PbSnSSe (space group Pmm2) by DFT-r2SCAN → lowest zone-center optical phonon frequency (negative if imaginary) -36.72 cm^-1
α-zirconium by ADP (force field) → mean atomic volume 23.1 Å^3/atom [lab value: volume 23.28 Å³/atom (diffraction)]
hexagonal-diamond germanium (space group P6_3/mmc, hexagonal), -2.4% isotropic strain within the (10-10) plane by DFT-PBEsol → mean atomic volume 22.2 Å^3/atom [lab value: unstrained Ge (Fd-3m): volume 22.64 Å³/atom (298 K, diffraction)]
SnSiO4 (space group F-43m) by DFT-PBE → VRH Poisson's ratio 0.391, longitudinal sound velocity vl (polycrystalline) 7.027 km s⁻¹, polycrystalline transverse sound velocity 2.973 km s⁻¹, Debye temperature from elastic constants 352.6 K
YNbO4 (space group I-4m2), +2% uniaxial strain along [110] by DFT-PBEsol (remark: doubtful) → directionally averaged hole effective mass (harmonic mean) 2.774 m0
LiCaAlP2 (space group Pmmm), -2.25% biaxial strain in the (001) plane, other dimensions held by PBEsol+D3 → DOS within ~0.2 eV of EF 0.493 states/eV per atom
tetragonal Na2HgO2 (space group I4/mmm, tetragonal), +1.6% isotropic strain within the (001) plane by WC (remark: doubtful) → directionally averaged hole effective mass (harmonic mean) 1.858 m0
rhombohedral ordered Al1.5Ga0.5O3 (space group R-3, rhombohedral), -2% isotropic strain within the (0001) plane by HSE06@PBE → theoretical VBM–CBM gap 7.01 eV [lab value: Al1.5Ga0.5O3 (alloy, R-3c): band gap 7.88 eV (film, XPS energy-loss onset)]
cubic NaPbI3 (space group Pm-3m, cubic) by DFT-PBEsol → bulk modulus 17 GPa
GaS (gallium monosulfide), free-standing 2D crystal, +1.6% uniaxial strain along the shortest lattice vector by SCAN → E_vac − E_CBM 3.63 eV
trigonal NbPtSe2Te2 (space group P3m1, trigonal) by rev-vdW-DF2 → mean atomic volume 24.6 Å^3/atom
cubic AgInSn (space group F-43m, cubic) by PET-MAD-S 1.6 (machine-learned potential) → lowest zone-center optical phonon frequency (negative if imaginary) 60.43 cm^-1
Ga4Se3S, sheet by HSE06@PBE → theoretical lowest direct bandgap 2.977 eV
orthorhombic Ga2Al2SbPAs2 (space group Aem2, orthorhombic), -4.5% isotropic strain within the (010) plane by GFN1-xTB (tight binding) → mean atomic volume 22.3 Å^3/atom
CdPbSeTe (space group P3m1) by DFT-PBE (remark: without LO-TO splitting) → highest phonon wavenumber at q = 0 (without LO–TO splitting) 157 cm^-1
monoclinic Y6ScAlN8 (space group P2/m, monoclinic), +0.5% [100] uniaxial strain by PET-MAD-S 1.6 (machine-learned potential) → mean atomic volume 13.6 Å^3/atom